First-principles data

Compound & Space group & Theory & Atomic volume [Å^3/atom] & expt. \\
\hline
CaVSi$_{2}$O$_{6}$ & C2/c & r2SCAN+U & 11.3 & - \\
Cu$_{2}$HgSnSe$_{3}$S & Cm & r2SCAN & 23.8 & - \\
Ba$_{3}$Dy$_{4}$O$_{9}$ & R32 & r2SCAN & 17.0 & Ba3Dy4O9 (R3): volume = 17.13 Å³/atom (diffraction) \\
Be$_{2}$Sn$_{2}$As$_{3}$P & C2 & r2SCAN & 21.6 & - \\
Ba$_{3}$Al$_{10}$GeO$_{20}$ & C2/m & r2SCAN & 12.3 & - \\
Pd(NO$_{3}$)$_{2}$ & P2$_{1}$/c & r2SCAN+rVV10 & 11.7 & - \\
Cs$_{2}$Hg$_{3}$I$_{8}$·H$_{2}$O & Cm & r2SCAN+rVV10 & 36.5 & volume = 36.67 Å³/atom (296 K, diffraction) \\
AgFeP2O7 & P21/c & r2SCAN+U & 12.0 & volume = 11.80 Å³/atom (293 K, diffraction) \\
Sr2CdTeO6 & P21/c & r2SCAN & 13.8 & - \\
LaRh$_{2}$P$_{2}$ & P4/nmm & r2SCAN & 17.0 & - \\
Cd5OS4 & I-4m2 & r2SCAN & 23.1 & - \\
LiCuVO$_{4}$ & Imma & r2SCAN & 10.1 & volume = 10.26 Å³/atom (diffraction) \\
RuTeSe & P2$_{1}$3 & r2SCAN & 20.0 & - \\
Dy$_{2}$Cr$_{2}$C$_{3}$ & C2/m & r2SCAN & 13.4 & - \\
pyrochlore Tm$_{2}$Sn$_{2}$O$_{7}$ & - & r2SCAN & 12.4 & - \\
CaCrP$_{2}$O$_{7}$ & P-1 & r2SCAN+U & 12.1 & volume = 11.85 Å³/atom (diffraction) \\
SrVO$_{3}$ & I4/mcm & r2SCAN+U & 11.5 & SrVO3 (Pm-3m): volume = 11.33 Å³/atom (diffraction) \\
Al4SiO8 & C2/m & r2SCAN & 9.5 & - \\
Ba$_{2}$Cu$_{2}$HfS$_{5}$ & C2/m & r2SCAN & 22.2 & - \\
Cs$_{2}$TiGe$_{3}$O$_{9}$ & P6$_{3}$/m & r2SCAN & 15.7 & volume = 15.46 Å³/atom (diffraction) \\
Sr2LaFe3O9 & P-3m1 & r2SCAN+U & 11.6 & - \\
Sr$_{3}$MgSb$_{2}$O$_{9}$ & P-3m1 & r2SCAN & 12.7 & - \\
ZrTi3N4 & Cmmm & r2SCAN & 10.2 & - \\
Ba$_{4}$CoRe$_{2}$O$_{12}$ & R-3m & r2SCAN+U & 13.8 & - \\
Ba$_{3}$Ge$_{2}$N$_{2}$ & P2$_{1}$/m & r2SCAN+rVV10 & 25.6 & volume = 25.83 Å³/atom (diffraction) \\
Bi6GeTe10 & R-3m & r2SCAN+rVV10 & 34.0 & - \\
La$_{2}$Bi$_{4}$O$_{9}$ & C2 & r2SCAN & 16.9 & - \\
CuScSe$_{2}$ & C2/m & r2SCAN & 20.8 & - \\
Ag2Ga2Se3S & C2 & r2SCAN & 23.9 & - \\
Zn2NF & Pna21 & r2SCAN & 16.2 & - \\
CrN$_{2}$ & P-6m2 & r2SCAN & 7.8 & - \\
BaLaMgNbO6 & F-43m & r2SCAN & 13.0 & - \\